formula	symmetry	case	experiment	theory	result
AgYSSe	P21	-	-	HSE	calculated smallest direct gap 1.965 eV
Li2ZnGeS4	Pmn21	-	Li2ZnGeS4 (β, monoclinic, Pc): band gap = 3.49 eV	GGA-PBEsol	calculated smallest direct gap 2.190 eV
MoNiF6	R-3	+1.2% [0001] uniaxial strain	-	evGW@r2SCAN	calculated smallest direct gap 4.523 eV
Ag2In2S3Te	C2	-	-	r²SCAN	calculated smallest direct gap 0.729 eV
Pb3Te2Br2	C2/m	-	-	HSE	calculated smallest direct gap 1.556 eV
Sn2H2Cl4	P21/c	+1% biaxial strain in the (001) plane	-	LDA	calculated smallest direct gap 3.104 eV
Al5Ga3N8	C222	+1.5% uniaxial strain along [100], other dimensions held	-	DD-r2SCANH	calculated smallest direct gap 4.217 eV
AlLuZnTe4	I-4	-	-	LDA	calculated smallest direct gap 1.800 eV
AgRbC2	P4/mmm	-	-	HSE	calculated smallest direct gap 3.876 eV; shear modulus (Hill average) 12.93 GPa; Young's modulus (Hill average) 33.42 GPa; elastic constant C11 24.90 GPa; elastic constant C12 11.68 GPa; elastic constant C13 1.61 GPa
Zn2TeSe	P-4m2	-	ZnSe0.5Te0.5 (alloy, F-43m): band gap = 2.12 eV	PBEsol+U+D4	calculated smallest direct gap 1.176 eV
In3GaAl2P6	C222	-	-	GW (G0W0@HSE06)	calculated smallest direct gap 2.452 eV
W2SSe2Te	P3m1	(0001) plane strained biaxially by -0.8%	-	evGW0@r2SCAN	calculated smallest direct gap 1.582 eV
TiZr2S3Se3	R3	-1% [11-20] uniaxial strain	-	HSE06+D3	calculated smallest direct gap 1.433 eV; energy relative to the unstrained cell 0.994 meV/atom; uniaxial stress, positive in tension -1.210 GPa
CdPb3Se4	Amm2	P = 3 GPa	-	M08-SO	calculated smallest direct gap 2.925 eV; median energy of the optical transitions 5.274 eV
AuYOS	Cmme	-	-	HSE	calculated smallest direct gap 1.180 eV; hole mass (harmonic mean over directions) 0.338 m_e
C18H10Cl2O2S2	P-1	P = 8 GPa	C18H10Cl2O2S2 (P-1) at ambient pressure: optical gap = 2.08 eV (295 K, optical spectroscopy)	SG4	calculated smallest direct gap 1.028 eV